DFT results

## Ba-Au-Ga compound Ba2Au3Ga (#25)
r²SCAN results
volume: 28.2 Å^3/atom

## Sr2GeO4 (I4/mmm)
vdW-DF3-opt2 results
volume: 12.9 Å^3/atom

## wolframite-type nickel(II) molybdate
MACE-MPA-0+D3(BJ) (machine-learned potential) results
remark: not the ground state
volume: 10.9 Å^3/atom

## iron monosilicide (#221), -1% biaxial strain in the (110) plane
HSE12s results
volume: 9.7 Å^3/atom

## β-cristobalite silicon dioxide (#122)
PBEsol results
volume: 15.3 Å^3/atom
measured: SiO2 (P3221): volume = 12.56 Å³/atom (diffraction)

## TlBiO4 (thallium bismuth oxide) (#65)
r2SCAN+rVV10 results
remark: doubtful: the cells may differ in a second way, such as a distortion that only some of them made, so their differences needn't come from the stated change
volume: 14.1 Å^3/atom

## rocksalt cadmium(II) oxide
PBEsol+D3(BJ) results
volume: 12.7 Å^3/atom
measured: volume = 12.95 Å³/atom (diffraction)

## Al4NP3 (R3m)
HSE06 results
volume: 17.8 Å^3/atom

## ZnCu2SiS2Te2 (#5), -0.75% biaxial strain in the (001) plane
PBEsol results
volume: 21.2 Å^3/atom

## Pd2Pt2Ge (Pm)
PBEsol results
volume: 15.6 Å^3/atom

## Si5Sn (#156)
PET-OMAD-S (machine-learned potential) results
volume: 22.1 Å^3/atom

## ZnSeF (#5)
PBEsol results
volume: 20.8 Å^3/atom

## AsSeCl (#12)
PET-MAD-S 1.6+D3(BJ) (machine-learned potential) results
volume: 24.6 Å^3/atom

## HfLi2BaSe3S (#8)
PBEsol results
volume: 25.4 Å^3/atom

## LaGaSeS (Pm)
PBEsol results
volume: 22.9 Å^3/atom

## NaMgCuF6 (sodium magnesium copper fluoride) (#149)
LDA results
volume: 11.5 Å^3/atom